Calculated properties

- O8 Sc1 Ta2 Y1 (P2, No. 3), neutral O interstitial, 24-atom supercell, referenced to the pure elements: MACE-MPA-0 (machine-learned potential) E_form 1.39 eV
- C5 Hf3 Ta2 (Immm, No. 71), B dopant on a C site (next to 2 Hf and 4 Ta), 20% B substitution: GGA-PBEsol cell parameter a 3.229 Å, cell parameter along the b axis 4.566 Å, unit cell dimension c 16.17 Å, average bond length at the dopant site (6 nearest neighbors) 2.297 Å, lattice volume change on a per-atom basis 1.763 %
- Al3 B1 N4 (P-43m, No. 215): GGA-PBE calculated energy band gap 3.36 eV
- Ti4NbN5 (Immm), (001) surface, 22.6 Å film: PET-OMAD-S (machine-learned potential) surface energy σ 2.89 J/m^2
- Cl1 Li4 N1 (11-20) surface (R-3m, No. 166), 5.4 Å thick film: DFT-LDA EA 1.86 eV
- PbSi5C6 (P31m): GGA-PBE E_f 0.07 eV atom⁻¹
- Al2 Ga1 In2 P5 (010) surface (Cm, No. 8), 6.0 Å thick film: GGA-PBEsol nearest-neighbor distance averaged over all atoms 2.376 Å, vertical distance between the film's topmost and bottommost nuclei 4.585 Å, minimum nearest-neighbour distance 2.310 Å
- Rh3 Te4 (001) surface (C2/m, No. 12), 11.9 Å thick film: GGA-PBEsol surface energy σ 1.16 J/m^2
- YAuZn4 (P6/mmm), (11-20) surface, 8.8 Å film: GGA-PBE nearest-neighbor distance averaged over all atoms 2.700 Å, vertical distance between the film's topmost and bottommost nuclei 6.854 Å, minimum nearest-neighbour distance 2.533 Å
- Mo1 N4 Zr3 (P-6m2, No. 187): MACE-MPA-0 (machine-learned potential) bulk modulus B0 224 GPa
- bcc iron (001) surface, 8.5 Å thick film: GGA-PBEsol work function Φ 4.06 eV; vs measured: work function 4.68 eV (bcc, single crystal, (001) face)
- NiAs-type BiNi (10-10) surface, 7.1 Å thick film: GGA-PBE work function Φ 4.27 eV
- Co6 Li1 P4 (P-6m2, No. 187), Te dopant on a P site (9-fold site), 25% Te substitution: GGA-PBEsol average DOS within approximately ±0.4 eV of the Fermi level 0.622 states/eV per atom
- chalcopyrite copper gallium diselenide: PBE+D3 calculated E_LUMO − E_HOMO 0.193 eV
- epsilon-tantalum nitride (P-62m, No. 189): r2SCAN+SOC V/N 11.3 Å³ per atom; vs measured: volume 11.34 Å³/atom (diffraction)
- Mg2Zn2Si4P3N5 (P1): GGA-PBE E_f -0.65 eV atom⁻¹
- Mg1 O3 Zn2 (I-4m2, No. 119), neutral Mg-on-Zn antisite, -2.4% biaxial strain in the (001) plane, 30-atom supercell: RPBE calculated widest band gap in the vicinity of the Fermi level 1.714 eV, calculated E_LUMO − E_HOMO 1.714 eV; vs measured: Mg1 O3 Zn2 (alloy, P63mc): band gap 3.99 eV (film, optical transmission)
- C54 TiGe2 (Fddd): PET-MAD-S 1.6 (machine-learned potential) V/N 15.9 Å³ per atom; vs measured: volume 15.97 Å³/atom (diffraction)
- As3 Hg4 Rb1 (P4/mmm, No. 123): PBEsol+D3(BJ) (remark: doubtful: it includes the strain energy of another functional's geometry) E_f 0.03 eV atom⁻¹
- chromium(III) fluoride (CrF3) (R-3c, No. 167): GGA-PBEsol total magnetic moment per atom 0.75 μB per atom
- silver thiophosphate (Ag3PS4) (Pmn21, No. 31), (100)-oriented surface, 3.8 Å thick film: GGA-PBE EA 3.67 eV
- C4 Ge1 Si4 Sn1 (Cm, No. 8), neutral C interstitial, 30-site supercell: TPSS average DOS within approximately ±0.4 eV of the Fermi level 0.054 states/eV per atom
- zinc-blende cadmium oxide (110) surface, 7.2 Å thick film: HSE06 hybrid DFT EA 4.85 eV
- C11b Cr2Al (110) surface, 8.3 Å thick film: GGA-PBEsol work function Φ 4.96 eV
- Cu (Fm-3m), (111) surface, 8.2 Å film: GGA-PBEsol surface energy σ 1.62 J/m^2; vs measured: Cu (Fm-3m): mean surface energy 1.725 J/m² (crystal-vapour)
- C2 Si1 Zr1 (P3m1, No. 156): GGA-PBEsol E_f 0.02 eV atom⁻¹
- TaNbN (P31m), C substituting for N (site 2 of 2), 1 in 9: GGA-PBE cell parameter a 5.328 Å, unit cell dimension c 4.966 Å, average bond length at the dopant site (6 nearest neighbors) 2.167 Å, lattice volume change on a per-atom basis 0.383 %
- Bi1 Ge1 Sb3 Te7 (P3m1, No. 156), Br dopant on a Te site (site 5 of 7), 14.3% Br substitution: LDA (VWN) calculated widest band gap in the vicinity of the Fermi level 0.217 eV, calculated E_LUMO − E_HOMO 0.000 eV
- sylvanite (AuAgTe4), Pb dopant on an Ag site, 1 out of 4: SevenNet-l3i5 (machine-learned potential) substitution energy E_sub -0.05 eV
- Co1 Fe1 Ni1, thin film exposing the (100) face, t_film ≈ 12 Å, surface ∥ parent {0001}_hex: DFT-LDA average DOS within approximately ±0.2 eV of the Fermi level 1.508 states/eV per atom, spin polarisation near the Fermi level 3.91 %, largest single-site spin moment (m_max) 1.691 Bohr magnetons
- NaOH, P substituting for O in a sheet, 25% P: r2SCAN meta-GGA total spin moment per cell 1 Bohr magnetons
- Al1 Ga1 O3 (0001) surface (R-3, No. 148), 17.7 Å thick film: PW91 EA 2.81 eV